Simulation summary

Within PBEsol, B3 AgCl is found to have a cell volume per atom of 25 Å³ per atom. Experimentally, AgCl (Fm-3m) has a volume of 21.33 Å³/atom (diffraction).
Within MACE-MPA-0 (machine-learned potential), Ca₈ZnCuO₁₀ [#166] is found to have a cell volume per atom of 13 Å³ per atom.
Within LDA, In₃GaSe₃S [#156] is found to have a cell volume per atom of 26 Å³ per atom.
Within PBEsol, CdZnS2 [P3m1] is found to have a cell volume per atom of 22 Å³ per atom.
YAlO₃ [#140] was studied in PBE, where its cell volume per atom equals 10 Å³ per atom. In experiments on YAlO3 (P63/mmc), the volume is 12.34 Å³/atom (diffraction).
Within CHGNet 0.3.0 (machine-learned potential), GaBAs₂ [#160] (remark: doubtful: it relaxed to a cell whose proportions differ from the given one's by over 8%) is found to have a cell volume per atom of 18 Å³ per atom.
Within PET-OMAD-S (machine-learned potential), Sc₇GaN₈ [#187] is found to have a cell volume per atom of 13 Å³ per atom.
Within PBE, vacancy-ordered double perovskite Cs₂PdI₆ is found to have a cell volume per atom of 44 Å³ per atom.
Ruddlesden–Popper KLaTiO₄ (-1.6% biaxial strain parallel to (001)) was studied in PBEsol, where its cell volume per atom equals 14 Å³ per atom. Measurements on unstrained KLaTiO4 (P4/nmm) find a volume of 14.20 Å³/atom (298 K, diffraction).
AgNO₂ [#44] (+2.4% uniaxial deformation along [100]) was studied in rev-vdW-DF2, where its cell volume per atom equals 14 Å³ per atom. As measured, unstrained AgNO2 (Imm2) has a volume of 14.10 Å³/atom (diffraction).
Within MACE-MPA-0+D3(BJ) (machine-learned potential), Y₃In₄AlN₈ [#21] (+1.5% uniaxial deformation along [100]) is found to have a cell volume per atom of 13 Å³ per atom.
Within MACE-MPA-0+D3(BJ) (machine-learned potential), MgCdZn₂O₄ [#38] (+0.75% uniaxial deformation along [010]) is found to have a cell volume per atom of 14 Å³ per atom.